According to RS-DDH+SOC, CaTlO6I (space group P312) has a computed smallest direct gap of 4.316 eV.
At the SevenNet-l3i5 (machine-learned potential) level, FeNi3 (space group I4/mmm, #139) (on the lattice of FePd3) (remark: without LO-TO splitting) shows a highest Γ-point phonon frequency of 98 cm-1.
At the PET-OMat-S (machine-learned potential) level, Hg4Se3Te (space group R3m, #160) shows a formation energy from the elements of -0.18 eV/atom.
According to MACE-MPA-0 (machine-learned potential), TiAuGa (space group F-43m, #216) has a longitudinal acoustic velocity (polycrystalline average) of 3.699 km s⁻¹, a polycrystalline shear wave velocity of 1.294 km s⁻¹ and an elastic-constant Debye temperature TD of 164.3 K.
At the r²SCAN level, In2Ga4AsP3BiSb (space group C2) shows a formation energy from the elements of -0.26 eV/atom.
According to AM05, BaCrSO (space group P2_1/m, #11) has a magnetic moment per atom of 0.00 Bohr magnetons per atom.
At the r2SCAN+D3(BJ) level, GaAl3P4 (space group P3m1) (on the lattice of GaAl3As4) shows an average electronic part of the relative permittivity of 8.144 and an isotropically averaged refractive index n(λ → ∞) of 2.854.
At the r²SCAN level, NaLiAgP (space group F-43m, #216) shows an effective mass of electrons of 0.05 m₀.
According to r²SCAN, KAuGe2 (space group P4/mmm, #123) has a computed VBM–CBM gap of 0.37 eV.
At the GGA-PBEsol level, Al4TiO8 (space group C2/m) (remark: doubtful) shows an effective mass of electrons of 1.89 m₀.
According to HSE, In7P6Sb (space group R3m, #160) (+1.5% shear strain between [1-100] and [11-20]) has an E(ε) − E(0) of 0.714 meV per atom and a shear stress τ of 0.563 GPa.
According to r2SCAN+rVV10, NbNi5 (space group F-43m, #216) (at 6 GPa) has an average volume per atom of 11.3 Å^3/atom.
According to PET-MAD-S 1.6 (machine-learned potential), Pb6S3Se2Te (space group C2/m, #12) has an isotropic shear modulus μ (Hill approximation) of 20.97 GPa, a VRH Young's modulus of 53.21 GPa, a Voigt-Reuss-Hill Poisson ratio ν_VRH of 0.269, a longitudinal acoustic velocity (polycrystalline average) of 2.933 km s⁻¹, a polycrystalline shear wave velocity of 1.649 km s⁻¹ and an elastic-constant Debye temperature TD of 177.5 K.
At the PET-OMat-S (machine-learned potential) level, GeSnS2 (space group C2/m) (remark: without LO-TO splitting) shows a highest Γ-point phonon frequency of 233 cm-1.
At the r²SCAN level, SrAs3 (space group C2/m) (on the lattice of BaAs3) shows a density of states N(E) averaged over approximately EF ± 0.2 eV of 0.044 states/eV per atom.
According to r2SCANh, CaWO4 (space group I4_1/a, #88) (at 12 GPa) has an average volume per atom of 11.7 Å^3/atom. In experiments on CaWO4 (I41/a) at ambient pressure, the volume is 13.04 Å³/atom (298 K, diffraction).
According to r2SCAN+SOC, Y2GeS (space group R-3m) has an average volume per atom of 23.6 Å^3/atom.
At the GGA-PBEsol level, Ni5SiAs (space group P4/mmm, #123) shows a formation energy from the elements of -0.40 eV/atom.
At the r2SCAN+SOC level, HfZrPtTe6 (space group Cm, #8) shows a density of states N(E) averaged over approximately EF ± 0.2 eV of 0.179 states/eV per atom.
At the WC level, TlTaF6 (space group R-3m) shows a computed VBM–CBM gap of 5.86 eV.
At the r²SCAN level, InB4P4Sb (space group Imm2) shows a computed VBM–CBM gap of 0.00 eV.
According to GGA-PBEsol, CsRbCaThSe4 (space group P2/m, #10) has an effective mass of electrons of 0.63 m₀.
At the HSE12s level, Pt5Ga (space group Cmmm) shows a density of states N(E) averaged over approximately EF ± 0.2 eV of 0.590 states/eV per atom.
At the optB88-vdW level, Lu2Si2O7 (space group Fd-3m) shows an effective mass of electrons of 1.20 m₀.
At the r²SCAN level, Be2Zn3S2Se3 (space group R3m, #160) (remark: without LO-TO splitting) shows a highest Γ-point phonon frequency of 602 cm-1.
At the MACE-MPA-0 (machine-learned potential) level, Ag2GeTeO6 (space group R3) shows a formation energy from the elements of -1.06 eV/atom.
At the PET-OMat-S (machine-learned potential) level, AuCuZnAl (space group P4mm, #99) (remark: without LO-TO splitting) shows a highest Γ-point phonon frequency of 280 cm-1.
According to LDA, Ge5Si2C (space group P3m1, #156) (remark: without LO-TO splitting) has a highest Γ-point phonon frequency of 758 cm-1.
According to r2SCAN+rVV10, Ge2P2Te5 (space group P-3m1) has an average volume per atom of 26.2 Å^3/atom.
According to HSE, CSi3 (space group P-3m1, #164) (remark: without LO-TO splitting) has a highest Γ-point phonon frequency of 781 cm-1.
At the r²SCAN level, ScCuAl2 (space group P4/mmm, #123) shows an average volume per atom of 16.1 Å^3/atom.
According to LDA, W3NbC4 (space group Amm2, #38) has an average volume per atom of 10.4 Å^3/atom.